ScHfSn [P4/nmm] was studied in DFT-r2SCAN, where its unit cell dimension a equals 4.232 Å, its c equals 7.812 Å, its D_calc equals 8.120 g/cc and its nearest-neighbor distance averaged over all atoms equals 3.009 Å.
V₃Fe₄ [I4/mmm] ((001) biaxial strain, ε = +2%) was studied in DFT-PBEsol (remark: doubtful), where its unit cell dimension a equals 2.935 Å, its c equals 19.31 Å, its D_calc equals 7.513 g/cc, its nearest-neighbor distance averaged over all atoms equals 2.467 Å, its shortest Fe–neighbor distance in the first coordination shell equals 2.461 Å and its longest center-to-vertex distance in the Fe coordination polyhedron equals 2.935 Å.
PdIn₂ [Fm3̄m] was studied in DFT-r2SCAN, where its unit cell dimension a equals 6.394 Å, its D_calc equals 8.538 g/cc and its nearest-neighbor distance averaged over all atoms equals 2.769 Å.
Pd₅Ni₄ [Immm] (spin-restricted) was studied in DFT-r2SCAN, where its unit cell dimension a equals 2.730 Å, its lattice parameter b equals 8.197 Å, its c equals 10.50 Å, its D_calc equals 10.84 g/cc and its nearest-neighbor distance averaged over all atoms equals 2.544 Å.
Within r2SCAN+D3(BJ), C2F6Se [P21/m] (at 3 GPa) (remark: doubtful) is found to have a unit cell dimension a of 5.426 Å.
VMo₅ [Cmmm] was studied in DFT-r2SCAN, where its unit cell dimension a equals 4.419 Å, its lattice parameter b equals 9.374 Å, its c equals 4.409 Å, its D_calc equals 9.651 g/cc and its nearest-neighbor distance averaged over all atoms equals 2.698 Å.
Within DFT-PBEsol, ZrTiFe₂Ir₂Ga₂ [P4̄m2] is found to have a unit cell dimension a of 4.269 Å, a c of 6.072 Å, a D_calc of 11.62 g/cc and a nearest-neighbor distance averaged over all atoms of 2.600 Å.
Y2Sc3GaN6 [Pm] was studied in DFT-HSE06, where its unit cell dimension a equals 5.670 Å, its lattice parameter b equals 3.237 Å, its c equals 7.918 Å, its D_calc equals 5.330 g/cc, its nearest-neighbor distance averaged over all atoms equals 2.249 Å and its lattice angle β of the conventional cell equals 91.02 degrees.
Within DFT-HSE06, monoclinic Ga₂S₃ [Cc] ((001) biaxial strain, ε = +1.2%) is found to have a unit cell dimension a of 11.41 Å, a lattice parameter b of 6.546 Å, a c of 7.062 Å, a D_calc of 3.475 g/cc, a nearest-neighbor distance averaged over all atoms of 2.249 Å and a shortest Ga–neighbor distance in the first coordination shell of 2.204 Å. Experimentally, Ga2S3 (monoclinic ordered metal-deficient zinc blende, Cc) has a = 11.117 Å (Cc setting, powder XRD, on the paper's own axes). Experimentally, unstrained Ga2S3 (monoclinic, Cc) has a density of 3.7 g/cm³ (298 K).
hcp Ru [P6₃/mmc] ((0001) biaxial strain, ε = +1.6%) was studied in DFT-r2SCAN, where its unit cell dimension a equals 2.750 Å, its c equals 4.231 Å, its D_calc equals 12.11 g/cc, its nearest-neighbor distance averaged over all atoms equals 2.645 Å, its shortest Ru–neighbor distance in the first coordination shell equals 2.645 Å and its longest center-to-vertex distance in the Ru coordination polyhedron equals 2.750 Å. Experiment gives unstrained Ru (cph, P63/mmc) a density of 12.45 g/cm³ (293 K). Experiment gives unstrained Ru (hcp, P63/mmc) a = 2.699, c = 4.273 Å.
Ti4NiAg [P4/mmm] was studied in DFT-r2SCAN, where its unit cell dimension a equals 2.970 Å, its c equals 10.74 Å, its D_calc equals 6.277 g/cc, its nearest-neighbor distance averaged over all atoms equals 2.713 Å, its shortest Ti–neighbor distance in the first coordination shell equals 2.600 Å and its longest center-to-vertex distance in the Ti coordination polyhedron equals 3.066 Å.
Within r2SCAN+rVV10, Bi2Sb2Te3 [R-3m] is found to have a unit cell dimension a of 4.376 Å, a c of 42.22 Å, a D_calc of 7.429 g/cc and a nearest-neighbor distance averaged over all atoms of 3.049 Å.